| formula | symmetry | system | method | remark | result | lab value |
|---|---|---|---|---|---|---|
| InN | F-43m | - | the RPA on formation and cohesion (on r2SCAN's orbitals) | - | cohesive energy in the random-phase approximation 3.65 eV/atom | InN (P63mc): cohesive energy = 3.86 eV per atom (heats of formation) |
| HgMoO4 | No. 15 | - | r2SCAN+U | - | magnetic moment per atom 0.00 μ_B/atom | - |
| Li3Al2 | No. 166 | - | r2SCAN | - | density ρ 1.53 g cm⁻³; energy above the convex hull of competing phases -9 meV/atom; E_coh 2.58 eV/atom; electronic density of states at the Fermi level N(EF) 0.19 per eV per atom | - |
| CsLaTe2 | R-3m | - | r2SCAN+rVV10 | - | magnetic moment per atom 0.00 μ_B/atom | - |
| ordered In0.75Ga0.25As | No. 215 | - | r2SCAN+rVV10 | - | bulk elastic modulus 22 GPa | - |
| SbClOF8 | Pna21 | - | HSE06 | - | calculated smallest valence-to-conduction band separation at the same k-point 5.98 eV | - |
| monoclinic CuO | C2/c | double counting: following, bands: r2scan, kelvin: 600 | r2SCAN+DMFT at 600 K, paramagnetic | - | max. long-lived local moment mz (DMFT, PM phase) 0.82 μ_B | - |
| InAlTe3 | No. 8 | - | AFQMC on cohesion (against r2SCAN+rVV10) | - | AFQMC correction to E_coh -0.08 eV/atom | - |
| CrNbO4 | No. 109 | - | r2SCAN | - | bulk elastic modulus 225 GPa | CrNbO4 (alloy, P42/mnm): bulk modulus = 180 GPa |
| V6O5F19 | No. 8 | - | r2SCAN+U+rVV10 | - | largest atomic magnetic moment 0.74 μ_B; magnetic polarization J 0.00 T; energy by which FM order is favored over the best competing order -3 meV per magnetic atom | - |
| ordered Na0.75Li0.25S | No. 187 | - | HSE06 | - | calculated smallest valence-to-conduction band separation at the same k-point 2.22 eV | - |
| AuInI4 (110) | No. 11 | - | r2SCAN+rVV10 | perhaps lowered by a distortion | surface formation energy 0.12 J m⁻² | - |
| MgAl2O4 spinel | Fd-3m | - | HSE06 | - | ΔHf -3.10 eV/atom | formation enthalpy = -549.5 kcal/mol (spinel, 298.15 K, activity-corrected Al-Mg melt equilibrium) |
| PrTiN2 | Pmmn | (102) surface | r2SCAN | - | surface formation energy 1.51 J m⁻² | - |
| Ni5O4(AsO4)2 | No. 12 | - | r2SCAN | - | average volume per atom 10.5 Å^3/atom | - |
| CuC4H4O4·H2O | No. 2 | - | r2SCAN+rVV10 | - | ΔHf -0.75 eV/atom | - |